Computed values

strontium gallium sulfide in Fddd by BLYP (remark: of the electrons alone, at long wavelengths) => real part of the refractive index 2.25, birefringence 0.269
CsLaP₄O₁₂ in P2₁ by HSEsol => calculated Eg 7.2 eV
Sm₂Ti₂O₅S₂ in I4/mmm by HSEsol (remark: 4f levels left out) => calculated minimum direct band gap 1.89 eV; vs experiment: band gap = 2.13 eV
naquite (iron monosilicide) by r²SCAN+rVV10 => shear modulus of a randomly oriented polycrystal 137 GPa, polycrystalline Young's modulus E 336 GPa, isotropic Poisson's ratio 0.223, c11 377 GPa, c12 115 GPa, c13 115 GPa; vs experiment: shear modulus = 116.5 GPa (ultrasonic interferometry with synchrotron X-rays), Young's modulus = 312 GPa (polycrystal, 273 K, flexural resonance), C11 = 316.7 GPa (single crystal, 300 K), C12 = 112.9 GPa (single crystal, 292.8 K, ultrasonic pulse-echo)